* C1 Cs1 N1 S1 (Pnma): rVV10 formation energy -0.5 eV per atom [measured: formation enthalpy = -50 kcal/mol (298 K, thiocyanate)]
* Cl2 Cu1 O2 Sr2 (I4/mmm): r²SCAN+D4 formation energy -2.4 eV per atom
* Li1 N1 O3 (R-3c): DFT-r2SCAN formation energy -1.0 eV per atom [measured: formation enthalpy = -482.33 kJ/mol (298 K)]
* Ta2AlC MAX phase (P63/mmc): r²SCAN+D4 formation energy -0.6 eV per atom
* chiolite (Na5Al3F14): revTPSS formation energy -3.2 eV per atom [measured: formation enthalpy = -7581.4 kJ/mol, or -3.5716 eV/atom (chiolite, single crystal, 298.15 K, solid-electrolyte emf)]
* chalcopyrite AgInSe2 (I-42d): DFT-PBEsol formation energy -0.4 eV per atom [measured: formation enthalpy = -241.8 kJ/mol, or -0.6265 eV/atom]
* cubic SiAs2: revPBE formation energy 0.1 eV per atom [measured: SiAs2 (Pbam): formation enthalpy = -11.1 kJ/mol (298 K, direct synthesis drop calorimetry)]
* Hf2InC MAX phase (P63/mmc): r²SCAN+rVV10 formation energy -0.8 eV per atom
* Ag1 Te1 (Pnma): rev-vdW-DF2 formation energy 0.0 eV per atom
* HgSO4 (Pmn21): DFT-r2SCAN formation energy -1.1 eV per atom [measured: formation enthalpy = -704.2 kJ/mol (orthorhombic, 298 K)]
* fluorite TbO2 (Fm-3m): MACE-MPA-0 (a learned potential that was trained on PBE), at its own relaxed structure and not DFT's (remark: in space group I4/mmm) formation energy -2.7 eV per atom [measured: formation enthalpy = -971.4 kJ/mol, or -3.356 eV/atom (powder, solution calorimetry on a series of terbium oxides)]
* foordite SnNb2O6: BLYP formation energy -2.5 eV per atom
* Zr2SnC MAX phase: r²SCAN, corrected for spin-orbit coupling formation energy -0.9 eV per atom
* vulcanite CuTe (Pmmn): vdW-DF-cx formation energy 0.0 eV per atom [measured: formation enthalpy = -23.5 kJ/mol, or -0.122 eV per atom (give or take 0.016, at 298 K, from the electromotive force of cells)]
* CsCl-type IrAl: r²SCAN0 formation energy -1.3 eV per atom [measured: formation enthalpy = -185.5 kJ/mol (powder, direct synthesis calorimetry)]
* In2 Na2 S6 Si1 (Cc): r²SCANh formation energy -1.1 eV per atom
* rutile GeO2: optB88-vdW formation energy -1.8 eV per atom [measured: formation enthalpy = -580.2 kJ/mol, or -2.0045 eV/atom (crII, 298.15 K)]
* Sc5Ga3 (P63/mcm): DFT-PBEsol formation energy -0.5 eV per atom [measured: formation enthalpy = -475 kJ/mol (give or take 0.021, by high-temperature direct synthesis calorimetry)]
* A-type Ce2O3: HSEsol formation energy -3.6 eV per atom [measured: formation enthalpy = -434.9 kcal/mol (298 K)]
* O3 Pr1 Sc1 (Pnma): DFT-HSE06 formation energy -3.6 eV per atom
* Cu1 P2 (P21/c): HSE06+D3 formation energy -0.2 eV per atom [measured: formation enthalpy = -29 kcal/mol, or -0.419 eV/atom (298 K)]
* Nb2 S11 Tl4 (P-1): PBE0 formation energy -0.6 eV per atom
* Tl3AsS4 (Pnma): OFR2 formation energy -0.3 eV per atom
* La2 O2 Te1 (I4/mmm): DFT-PBEsol formation energy -3.1 eV per atom